Cu₂CdSnSe₄ (space group P3̄m1, No. 164), at 5 gigapascals by PBE+D3(BJ) → calculated energy gap 0.00 eV; vs experiment: Cu2CdSnSe4 (I-42m) at ambient pressure: band gap 0.96 eV
CoNiB₂ (space group Amm2, No. 38), (001) biaxial strain, ε = -3% by DFT (LDA) → calculated energy gap 0.00 eV
bayerite H3AlO3 (space group P21/c) by GLLB-SC → calculated energy gap 9.44 eV
SnGe₂SiO₈ (space group C2, No. 5), (100) biaxial strain, ε = +1.5% by DFT (PBE) → calculated energy gap 2.94 eV